ZnZr₃Ti₂ [P4/mmm] | r2SCAN-L | density of states within about 0.2 eV of the Fermi level 1.391 states/eV per atom
ilmenite-type zinc metasilicate [R3̄] | DD-RSH-CAM | calculated smallest direct gap 8.010 eV
MgPb₂Zn₂S₅ [R3m] | optB86b-vdW | hole mass (harmonic mean over directions) 0.366 m_e
Li₂SnGeSe₃S [Cm] | PBEsol | bulk modulus 27 GPa
TiPd [P4/nmm], constrained to the TiAg lattice | r²SCAN | resistivity times mean free path, ρλ (in the basal plane) 11.64 10⁻¹⁶ Ω m² | resistivity times mean free path, ρλ (along c) 12.02 10⁻¹⁶ Ω m²
Na₄GaCl₅ [C2/m] | HSE06 | calculated band gap 4.6 eV
VGa [Cmmm] | vdW-DF-cx | volume 14 Å³/atom
D019 MoIr₃ | r2SCAN+rVV10 | density of states within about 0.2 eV of the Fermi level 0.562 states/eV per atom
Al₃PAs₂ [P3m1], under an applied pressure of 3 GPa | PET-OMAD-S (machine-learned potential) | mean lattice thermal conductivity at 300 K 40.78 W/(m K) | lattice thermal conductivity across the c axis at 300 K 44.61 W/(m K) | lattice thermal conductivity along the c axis at 300 K 33.12 W/(m K) | mean lattice thermal conductivity at 300 K with a single isotope of each element 40.78 W/(m K)
In₃Ga₂Al₂As₇ [I4̄m2] | HISS | lowest optical phonon at the zone centre (negative if imaginary) 44.26 cm⁻¹
TiCoGe [P6̄2m], +2.4% (0001) biaxial strain | PBEsol (remark: doubtful: the average over energy may be far from the value at the Fermi level itself, and can even change the other way) | density of states within about 0.2 eV of the Fermi level 0.833 states/eV per atom
TaPdGe [P6̄2m] | LDA | volume 15 Å³/atom
SrNiRuGe2 [I-4m2] | rMS-RPBEl | energy of formation -0.5 eV/atom
Na4AuBr3 [Cmmm] | vdW-DF-cx (remark: without LO-TO splitting) | top optical phonon 205 cm-1
ottemannite (tin sesquisulfide), uniaxial [010] strain of +1% | HSE06 | volume 25 Å³/atom; vs measured: unstrained Sn2S3 (Pnma): volume 23.34 Å³/atom (diffraction)
PbGe₂Si₂ [R3m] | PBEsol | bulk modulus 60 GPa
Pb₅SeTe₄ [C2/m] | r²SCAN (remark: doubtful) | hole mass (harmonic mean over directions) 0.135 m_e
Ir₅Pt₃ [P4/mmm], under an applied pressure of 7.5 GPa | PET-MAD-S 1.6 (machine-learned potential) (remark: without LO-TO splitting) | top optical phonon 215 cm-1
rock-salt zirconium carbide | PET-OMat-S (machine-learned potential) (remark: without LO-TO splitting) | top optical phonon 360 cm-1; vs measured: zone-centre TO phonon 13 THz (zone-centre optical mode, TO and LO not distinguished)
AgCuZnGeTe₄ [I4̄], -1.5% (001) biaxial strain | LDA | density of states within about 0.2 eV of the Fermi level 0.120 states/eV per atom
Y4C3 [I-43d] | HLE16 | hole mass (harmonic mean over directions) 0.252 m_e
RbMg₄P₂As [P4/mmm], uniaxial [100] strain of +2.4% | HSE06 | calculated band gap 1.8 eV
W2Ga [I4/mcm] | HSE06 | calculated band gap 0.0 eV
Hg₅SSe₃Te [R3m] | PBEsol | volume 29 Å³/atom